Calculations on CoCu$_2$Ni [Cmmm] with EAM (force field) (remark: without LO-TO splitting) yield a highest zone-center phonon of 306 cm⁻¹.
Calculations on Ga$_2$PSb [P3m1] with PET-OMat-S (machine-learned potential) (remark: without LO-TO splitting) yield a highest zone-center phonon of 319 cm⁻¹.
With DFT-PBE, we obtain for TlAlSb$_2$ [P$\bar{4}$m2] (remark: without LO-TO splitting) a highest zone-center phonon of 288 cm⁻¹.
Calculations on TaGe [F$\bar{4}$3m] with DFT-PBE (remark: without LO-TO splitting) yield a highest zone-center phonon of 235 cm⁻¹.
Calculations on indium nitride (+1% biaxial strain in the (11-20) plane, other dimensions held) with PW91 (remark: without LO-TO splitting) yield a highest zone-center phonon of 514 cm⁻¹. Experiment gives InN (F-43m) a highest zone-centre phonon of 457 cm⁻¹ (film, Raman scattering).
Calculations on Sr$_2$PbZrO$_6$ [Fm$\bar{3}$m] with SCAN (remark: without LO-TO splitting) yield a highest zone-center phonon of 823 cm⁻¹.
Calculations on CdIn$_2$SiO$_6$ [P$\bar{6}$m2] with SevenNet-l3i5 (machine-learned potential) (remark: without LO-TO splitting) yield a highest zone-center phonon of 1014 cm⁻¹.
With DFT-PBE, we obtain for V$_2$MnCoAs$_2$ [R3m] (-4.5% biaxial strain in the (11-20) plane) (remark: without LO-TO splitting) a highest zone-center phonon of 368 cm⁻¹.
Calculations on In$_3$ClBr$_2$ [P$\bar{6}$m2] with PET-OMat-S (machine-learned potential) (remark: without LO-TO splitting) yield a highest zone-center phonon of 130 cm⁻¹.
With DFT-PBE, we obtain for Fe2CoPd [P4/mmm] (remark: without LO-TO splitting) a highest zone-center phonon of 252 cm⁻¹.
Calculations on CoCuAl$_2$ [R3m] with PET-OMat-S (machine-learned potential) (remark: without LO-TO splitting) yield a highest zone-center phonon of 359 cm⁻¹.
Calculations on ZnPbSn$_2$O$_6$ [Cm] with MACE-MPA-0+D3(BJ) (machine-learned potential) (remark: without LO-TO splitting) yield a highest zone-center phonon of 653 cm⁻¹.
With DFT-r2SCAN, we obtain for YSc2InN4 [I-4m2] (+1.5% biaxial strain in the (001) plane) (remark: without LO-TO splitting) a highest zone-center phonon of 546 cm⁻¹.
Calculations on cesium lead chloride [R3m] (+1% biaxial strain in the (0001) plane) with DFT-PBEsol (remark: without LO-TO splitting) yield a highest zone-center phonon of 136 cm⁻¹.
Calculations on TiNb$_3$Ru$_4$ [P4/mmm] with SevenNet-0 (machine-learned potential) (remark: without LO-TO splitting) yield a highest zone-center phonon of 201 cm⁻¹.
Calculations on ZrSnS$_4$ [Cmmm] with DFT-PBEsol (remark: without LO-TO splitting) yield a highest zone-center phonon of 383 cm⁻¹.
Calculations on Cd$_3$SeTe$_2$ [P3m1] (at 1.5 GPa) with PBE+D3 (remark: without LO-TO splitting) yield a highest zone-center phonon of 192 cm⁻¹.
With PBE+D3(BJ), we obtain for GeSSe [P3m1] (remark: without LO-TO splitting) a highest zone-center phonon of 351 cm⁻¹.
Calculations on CoCu$_2$Al [P2/m] with DFT-PBE (remark: without LO-TO splitting) yield a highest zone-center phonon of 333 cm⁻¹.
Calculations on rock-salt titanium carbide [Fm$\bar{3}$m] (at 5 GPa) with DFT-PBE (remark: without LO-TO splitting) yield a highest zone-center phonon of 533 cm⁻¹.
With DFT-PBE, we obtain for B2 cobalt aluminide (+1% biaxial strain in the (110) plane) (remark: without LO-TO splitting) a highest zone-center phonon of 328 cm⁻¹.
With PET-MAD-S 1.6 (machine-learned potential), we obtain for gallium nitride (remark: without LO-TO splitting) a highest zone-center phonon of 683 cm⁻¹. In the lab, it shows a highest zone-centre phonon of 692 cm⁻¹ (300 K, inelastic x-ray scattering).
Calculations on rutile tin dioxide [P4$_2$/mnm] (-1.6% biaxial strain in the (001) plane) with rigid-ion Morse (force field) (remark: without LO-TO splitting) yield a highest zone-center phonon of 895 cm⁻¹. Experimentally, unstrained SnO2 (rutile, P42/mnm) has a highest zone-centre phonon of 782 cm⁻¹ (single crystal, B2g, Raman active).
Calculations on rock-salt silver bromide with DFT-PBE (remark: without LO-TO splitting) yield a highest zone-center phonon of 69 cm⁻¹. In the lab, AgBr (Fm-3m) shows a highest zone-centre phonon of 85 cm⁻¹ (25 K, far-infrared reflection).